Calculated properties

Ba<sub>2</sub>TiSnSe<sub>6</sub> (Fm-3m, cubic) | DFT-HSE06 (remark: without LO-TO splitting) | highest Γ-point phonon frequency 244 cm-1
Si<sub>2</sub>Ge<sub>3</sub>C (Imm2, orthorhombic) | DFT-r2SCAN (remark: without LO-TO splitting) | highest Γ-point phonon frequency 651 cm-1
La<sub>3</sub>AuCu<sub>2</sub> (P4/mmm, tetragonal) | PET-OMAD-S (machine-learned potential) (remark: without LO-TO splitting) | highest Γ-point phonon frequency 113 cm-1
COS (R3m) | MACE-MPA-0+D3(BJ) (machine-learned potential) (remark: without LO-TO splitting) | highest Γ-point phonon frequency 1983 cm-1; vs measured: COS (R3m): highest zone-centre phonon 2004 cm⁻¹ (film, 65 K, infrared transmission at normal incidence)
LaAuZn<sub>2</sub>Sn (I4mm, tetragonal) | HISS (remark: without LO-TO splitting) | highest Γ-point phonon frequency 177 cm-1
SrMgAsO4F (C2/c), on the lattice of CaMgAsO4F | DFT-PBEsol (remark: without LO-TO splitting) | highest Γ-point phonon frequency 857 cm-1
WRuNi<sub>2</sub> (I4/mmm, tetragonal) | DFT-PBEsol (remark: without LO-TO splitting) | highest Γ-point phonon frequency 245 cm-1
Ta<sub>7</sub>Mo (P4/mmm, tetragonal) | PET-OMat-S (machine-learned potential) (remark: without LO-TO splitting) | highest Γ-point phonon frequency 182 cm-1